First-principles data

Calculations on NaAlSe$_{2}$ (I4/mcm, tetragonal) with DFT-r2SCAN yield a theoretical bandgap energy of 2.99 eV.
With DFT-HSE06, we obtain for 3C-SiC (F$\bar{4}$3m, cubic) a theoretical bandgap energy of 2.22 eV. As measured, SiC (F-43m) has a band gap of 2.39 eV (3C).
Calculations on wurtzite-stannite Cu2ZnGeS4 (Pmn21) with DFT-HSE06 yield a theoretical bandgap energy of 1.78 eV. In the lab, Cu2ZnGeS4 (Pmn21) shows a band gap of 2.04 eV (orthorhombic).
Calculations on Ba24CrSi7O40 (I-4m2) with r2SCAN0 yield a theoretical bandgap energy of 4.91 eV.
With DFT-HSE06, we obtain for Ti$_{3}$Sn$_{2}$O$_{10}$ (P$\bar{4}$2$_{1}$m, tetragonal) a theoretical bandgap energy of 3.56 eV.
Calculations on Mg$_{8}$RuIr$_{7}$F$_{48}$ (R$\bar{3}$, rhombohedral) with DFT-HSE06 yield a theoretical bandgap energy of 2.04 eV.
With DFT-HSE06, we obtain for Ba$_{8}$HfTi$_{7}$O$_{24}$ (I4mm, tetragonal) a theoretical bandgap energy of 3.39 eV.
With DD-r2SCANH with spin-orbit coupling, we obtain for TiSn$_{2}$O$_{4}$ (P4$_{2}$/mbc, tetragonal) a theoretical bandgap energy of 2.20 eV. In experiments on it, the optical gap is 1.5 eV (roughly, the onset of the photovoltage, at an unstated temperature, by surface photovoltage spectroscopy, on a powder).
With an optimally tuned hybrid, we obtain for CaAl$_{2}$O$_{4}$ (P2$_{1}$/m, monoclinic) a theoretical bandgap energy of 8.44 eV.
Calculations on Co$_{6}$Ni$_{5}$ (P$\bar{1}$, triclinic) with DFT-r2SCAN yield a theoretical bandgap energy of 0.00 eV.
Calculations on AgC$_{2}$N$_{3}$ (P3$_{1}$21, trigonal) with DFT-HSE06 yield a theoretical bandgap energy of 4.37 eV.
Calculations on Mg$_{15}$SnTa$_{8}$N$_{24}$ (P1, triclinic) with r2SCANh yield a theoretical bandgap energy of 2.16 eV.